* monoclinic SnHfSe₄ (C2/m): rVV10 atomic volume 27 Å³ per atom
* orthorhombic YTaO₄ (yttrium tantalate) (Cmc2₁): r2SCAN static dielectric constant κ 30
* rhombohedral BiMgCaCl (R-3m): PBEsol+D3 (remark: without LO-TO splitting) highest Γ-point phonon frequency 258 cm⁻¹
* rhombohedral CuScS₂ (R3m): r2SCAN a-axis lattice constant 3.695 Å, length of lattice vector c 18.80 Å, theoretical density 3.868 g/cm³, avg. NN distance rNN 2.338 Å
* rhombohedral Hf₃N₂ (R3m): r2SCAN formation energy per atom -1.5 eV atom⁻¹
* triclinic ordered Al₁.₅Ga₀.₅S₃ (P1): PET-OMat-S+D3(BJ) (machine-learned potential) formation energy per atom -1.1 eV atom⁻¹
* tetragonal Ni₃Co (P4/mmm): PBEsol DOS within ~0.4 eV of EF 1.278 states/eV per atom, degree of spin polarisation around EF -62.40 %, largest local magnetic moment (spin contribution) 1.723 μB [observed: Ni3Co (alloy, Fm-3m): ordered moment 1.9 μB (for Co, neutron diffuse scattering)]
* orthorhombic GaInZn₄Au₂La₂ (C222): AM05 DOS within ~0.4 eV of EF 0.620 states/eV per atom
* triclinic AuO₂F₆ (P-1), at 1 GPa: LDA calculated energy gap 0.2 eV
* rhombohedral Mo₃CrTi₂ (R-3m): OFR2 atomic volume 16 Å³ per atom
* CoMo3 (Immm), +1% uniaxial strain along [001]: EAM (force field) E_strain 1.036 meV atom⁻¹, uniaxial stress (tension positive) 2.229 GPa
* SrMgPO4F (C2/c): r2SCAN lowest Γ-point phonon frequency excluding acoustic modes (imaginary reported as negative) 54.70 cm⁻¹, relative permittivity εr (electronic contribution, averaged over directions) 2.608, long-wavelength index of refraction (isotropic average) 1.615
* trigonal Au₂ZrLaGe₂ (P-3m1): PBEsol lowest Γ-point phonon frequency excluding acoustic modes (imaginary reported as negative) -32.82 cm⁻¹
* MnW5Si2 (P-4m2): PBEsol formation energy per atom -0.1 eV atom⁻¹
* rhombohedral CrZnO₃ (R-3): HSE06 calculated energy gap 0.0 eV
* akimotoite (magnesium metasilicate), +1.5% uniaxial strain along [1-100]: rigid-ion Morse (force field) atomic volume 9 Å³ per atom [observed: unstrained MgSiO3 (R-3): volume 8.75 Å³/atom (diffraction)]
* tetragonal HfSiO₄ (hafnium silicate) (I-4m2): LDA (remark: doubtful: it includes the strain energy of another functional's geometry) formation energy per atom -3.2 eV atom⁻¹ [observed: HfSiO4 (I41/amd): formation enthalpy -2050 kJ/mol (powder, 298 K, drop solution calorimetry)]
* AuSi2P3 (Imm2): PET-OMat-S+D3(BJ) (machine-learned potential) formation energy per atom -0.1 eV atom⁻¹
* Cd5S3Te2 (R3m): PBEsol elastic tensor component C44 12.91 GPa, Hill-averaged Poisson ratio 0.362, polycrystalline P-wave velocity 3.630 km/s, speed of sound (shear waves, polycrystal) 1.688 km/s, elastic Debye temperature θD 185.8 K
* orthorhombic Al₃Co₃VNb₂Li₃ (Imm2): PET-OMat-S+D3(BJ) (machine-learned potential) G_Hill 98.17 GPa, aggregate Young's modulus Y (VRH) 241.8 GPa, frequency of the highest optical mode at Γ in the computed cell 547.6 cm⁻¹, enthalpy of mixing ΔH_mix from the F-43m end members LiNbCoAl and LiVCoAl 7.649 meV atom⁻¹, Hill-averaged Poisson ratio 0.232, polycrystalline P-wave velocity 6.975 km/s
* trigonal Pb₂MgSe₃ (P-3m1): r²SCAN+rVV10 calculated minimum direct band gap 0.944 eV
* tetragonal Ga₃AgRh₂ (P4/mmm): SOGGA11 (remark: doubtful: it relaxed to a cell whose proportions differ from the given one's by over 8%) atomic volume 16 Å³ per atom
* tetragonal HgCdMg₂Te₄ (I-4): PBEsol electron band mass 0.11 m0
* trigonal ordered Hf₀.₅Zr₀.₅S₂ (P-3m1), +1.5% biaxial strain in the (0001) plane: HSE06+D3(BJ) calculated minimum direct band gap 2.302 eV